- zinc-blende HgSe (F-43m), (110) surface, 20.0 Å film: LAK VBM depth below vacuum 5.54 eV; vs lab value: HgSe (F-43m): ionisation energy 5.8 eV (photoelectric threshold)
- KAlTe2(101) (I4/mcm, no. 140), film thickness 5.3 Å: HSE06@PBE VBM depth below vacuum 4.99 eV
- PbBr2 (R-3m), sheet, 2 layers: DFT (LDA) VBM depth below vacuum 7.18 eV
- TaP(110) (I41md, no. 109), film thickness 8.3 Å: HSEsol (remark: doubtful: the step to a band edge, which was taken from another method's bands, may not hold here) VBM depth below vacuum 4.25 eV
- cubic BAs(110) (F-43m, no. 216), film thickness 10.2 Å: hybrid DFT (HSE06) VBM depth below vacuum 5.62 eV
- HfTe2, 2D slab: hybrid DFT (HSE06) VBM depth below vacuum 4.97 eV
- zinc blende InSb(110) (F-43m, no. 216), film thickness 4.6 Å: HSE03 VBM depth below vacuum 5.09 eV; vs lab value: ionisation energy 4.77 eV (single crystal, (110) face, photoelectric threshold)
- Ba2YNbO6 (Fm-3m), (110) surface, 6.0 Å film: DFT-PBEsol VBM depth below vacuum 5.05 eV
- WS2 (P63/mmc), sheet, 1 layer: HSE06@PBE VBM depth below vacuum 5.95 eV; vs lab value: WS2 (R3m): ionisation energy 5.74 eV (film, 1 layer)
- rock salt NaBr(110) (Fm-3m, no. 225), film thickness 12.5 Å: HSE06@PBE VBM depth below vacuum 6.83 eV
- Ga2AlP2As(100) (I-4m2, no. 119), film thickness 7.8 Å: revPBE VBM depth below vacuum 5.21 eV
- orthorhombic perovskite ScAlO3(001), film thickness 7.5 Å: DFT-PBE VBM depth below vacuum 6.46 eV
- GaAlPSb(11-20) (R3m, no. 160), film thickness 8.2 Å: DFT-PBE VBM depth below vacuum 4.87 eV
- PbCdTe2 (R-3m), (10-10) surface, 7.8 Å film: DFT (r2SCAN) VBM depth below vacuum 5.14 eV
- zinc-blende ZnS (F-43m), (110) surface, 9.5 Å film: DFT-PBEsol VBM depth below vacuum 6.03 eV; vs lab value: ionisation energy 7.5 eV ((110) face, photoemission)
- Hf3S5Se (R3, no. 146), 2D slab, 2 layers thick: DFT (LDA) VBM depth below vacuum 6.38 eV
- alpha-CdSO4(100), film thickness 6.6 Å: PW91 VBM depth below vacuum 7.72 eV
- BN, 2D slab: hybrid DFT (HSE06) VBM depth below vacuum 6.57 eV
- antifluorite K2PtCl6 (Fm-3m), (110) surface, 6.9 Å film: DFT-PBEsol VBM depth below vacuum 6.93 eV
- SnSiC2(11-20) (R3m, no. 160), film thickness 8.4 Å: DFT-PBE VBM depth below vacuum 4.76 eV
- orthorhombic MgGeN2(010) (Pna21, no. 33), film thickness 16.6 Å: PBE0@PBE VBM depth below vacuum 6.78 eV
- Cd2SeTe(11-20) (P3m1, no. 156), film thickness 9.1 Å: revPBE VBM depth below vacuum 5.55 eV
- GeSiO4(010) (Cmmm, no. 65), film thickness 6.1 Å: DFT-PBEsol VBM depth below vacuum 7.98 eV
- Ge3H, 2D slab, F substituted for the outermost H atoms: hybrid DFT (HSE06) VBM depth below vacuum 7.67 eV